Computed values

crystal; symmetry; case; theory; calculated energy band gap [eV]; lab value
zinc-blende ZnSe; F-43m; +1.5% biaxial strain in the (001) plane; AM05; 1.25; unstrained ZnSe (cubic, F-43m): band gap = 2.8 eV
antifluorite Na₂Se; -; P = 1 GPa; GW (G₀W₀@PBE); 3.79; -
ordered InSb₀.₅As₀.₅; P4̄m2, #115; -; DFT-LDA; 0.00; InSb0.5As0.5 (alloy, zinc blende, F-43m): band gap = 0.11 eV (film, 5 K, magneto-infrared transmission)
TiCu₂Al; Fm3̄m, #225; P = 16 GPa; DFT-LDA; 0.00; -
TiWC; I4̄m2, #119; -; r2SCAN meta-GGA; 0.00; -
InAl₂N₃; I4̄m2, #119; -; mBJ; 2.71; -
hcp Ca; P6₃/mmc, #194; relaxed from Cmcm; GGA-PBEsol; 0.00; Ca (Fm-3m): band gap = 0 eV (a metal, no gap)
cubic ZnTe; -; [111] axis strained uniaxially by +2%; HSE06@PBE; 2.07; unstrained ZnTe (cubic, F-43m): band gap = 2.25 eV (300 K)
vacancy-ordered double perovskite Cs₂SnCl₆; -; -; GGA-PBEsol; 2.61; band gap = 3.9 eV (vacancy-ordered double perovskite)
SiSn; P-6m2; -2.4% biaxial strain in the (0001) plane, other dimensions held; PBE0; 1.33; -
ordered Rb₀.₂₅Na₀.₇₅Br; Pm3̄m, #221; -; PBE+D4; 3.63; -
wurtzite GaN; P63mc; -3% uniaxial strain along [0001], other dimensions held; GGA-PBEsol; 2.06; unstrained GaN (wurtzite, P63mc): band gap = 3.4 eV (optical)
half-Heusler YPtSb; -; P = 0.5 GPa; rSCAN; 0.49; YPtSb (F-43m) at ambient pressure: band gap = 0.16 eV (high-temperature resistivity)
MgGeN₂; R3̄m, #166; [0001] axis strained uniaxially by -0.8%; GGA-PBE; 2.24; MgGeN2 (Pna21): band gap = 4.28 eV (film, optical transmittance)
zinc-blende InSb; F4̄3m, #216; P = 6 GPa; PBEsol0; 1.48; InSb (zincblende, F-43m) at ambient pressure: band gap = 0.17 eV (300 K)
CaBr₂; Fm3̄m, #225; -; HSE06@PBE; 5.06; -